First-principles data

When WO₃ (No. 60) (under 12 GPa) is calculated with r²SCAN, the volume is 11.7 A^3/atom. When WO3 (P21/c) at ambient pressure is measured, the volume is 13.24 Å³/atom (diffraction). We ran GGA-PBEsol on tetragonal Cu₃AsS₄ (under 6 GPa) and found that its calculated bandgap energy is 0.00 eV. Experimentally, Cu3AsS4 (I-42m) at ambient pressure has a band gap of 1.2 eV. We ran optPBE-vdW on Ag2FeCuP2O8 (P-4) (+1.5% uniaxial strain along [001]) and found that its magnetization M is 0.31 Bohr magnetons per atom. We ran GGA-PBEsol on Sn₅CdTe₆ (No. 12) (uniaxially strained by +2% along [010]) and found that its E_strained − E_unstrained is 1.667 meV per atom and its uniaxial stress (tension positive) is 0.923 GPa. When Y₂Ga₂Ge₂N (No. 139) is calculated with r2SCAN-L, the D(E) averaged from about 0.2 eV below to about 0.2 eV above E_F is 0.334 states/eV per atom. When Sc2VPO8 (I-4m2) is calculated with LAK, the volume is 11.4 A^3/atom. We ran LDA on Mg₂LaAu₂Ga₂ (No. 166) and found that its D(E) averaged from about 0.2 eV below to about 0.2 eV above E_F is 0.715 states/eV per atom. When Mg₂HgCdSe₄ (No. 156) is calculated with GGA-PBEsol, the K_0 is 49 GPa. When CaRhO₆Br (No. 149) is calculated with GGA-PBEsol, the volume is 12.4 A^3/atom. When V₂Se₅ (No. 59) is calculated with vdW-DF-C09, the volume is 27.1 A^3/atom. When Al₂B₄As₃PSb₂ (No. 8) (uniaxially strained by +3% along [010]) is calculated with r²SCAN, the harmonic average of the effective mass of holes over crystal directions is 0.254 mₑ, the E_strained − E_unstrained is 8.671 meV per atom and the uniaxial stress (tension positive) is 5.047 GPa. When MgGa₂Se₄ (No. 160) is calculated with r²SCAN, the heat of formation is -0.79 eV per atom. We ran GGA-PBEsol on TaMoCo (No. 156) and found that its calculated bandgap energy is 0.00 eV. When KCdCl₂Br (No. 123) is calculated with BLYP, the heat of formation is -1.51 eV per atom. We ran MGGAC on ZrMoWO8 (Cm) (remark: doubtful) and found that its harmonic average of the effective mass of holes over crystal directions is 2.086 mₑ. We ran HSE06+D3 on 3R-WS₂ (No. 160) (shear strain of +1.5% between the [11̄00] and [112̄0] directions) and found that its calculated bandgap energy is 1.71 eV. When unstrained WS2 (3R, R3m) is measured, the optical gap is 2.07 eV. When C₂₀H₁₀N₄S₂ (No. 2) (under 2 GPa) is calculated with HSE06+D3(BJ) (remark: doubtful: the cell isn't fully relaxed), the volume is 9.9 A^3/atom. We ran HSE on LaYMgAl (P4mm) and found that its D(E) averaged from about 0.2 eV below to about 0.2 eV above E_F is 0.480 states/eV per atom and its mean Fermi speed is 3.937 10⁵ m/s. When CdGeTeO₆ (No. 163) is calculated with MS0 (remark: doubtful: it includes the strain energy of another functional's geometry), the heat of formation is -1.44 eV per atom. When C₆H₆N₂O₂Te (No. 2) ((001) plane strained biaxially by -2%) is calculated with r2SCAN+D3(BJ), the harmonic average of the effective mass of holes over crystal directions is 2.078 mₑ. We ran PET-OMAD-S (machine-learned potential) on In₂HfC (No. 194) (remark: doubtful: it relaxed to a cell whose proportions differ from the given one's by over 8%) and found that its modulus of rigidity (Hill average) is 46.01 GPa, its Hill-averaged Young's modulus is 119.5 GPa, its elastic stiffness c11 is 152.9 GPa, its elastic stiffness c12 is 70.58 GPa, its elastic stiffness c13 is 66.55 GPa and its elastic stiffness c33 is 178.8 GPa. We ran HSE on quartz-type GeO₂ and found that its unit-cell parameter a is 5.064 Å, its unit cell dimension c is 5.692 Å, its density is 4.123 g cm⁻³, its mean NN distance is 1.736 Å, its minimum first-shell coordination distance d_min of O is 1.736 Å and its longest O–X distance (X = first-shell neighbor) is 1.741 Å. Experiment gives it a = 4.987, c = 5.652 Å (α-quartz type, 299 K) and a density of 4.2797 g/cm³ (quartz form, X-ray). We ran optB88-vdW on NiAgB₂F₈ (No. 164) (same cell size and shape as PdAgB₂F₈) and found that its D(E) averaged from about 0.4 eV below to about 0.4 eV above E_F is 0.312 states/eV per atom, its spin polarization near the Fermi level is -74.02 % and its highest spin moment of any atom is 1.212 Bohr magnetons. When PdPtTe₄ (No. 29) is calculated with MACE-MPA-0 (machine-learned potential) (remark: without LO-TO splitting), the maximum zone-center phonon frequency (no LO-TO splitting) is 136 cm^-1.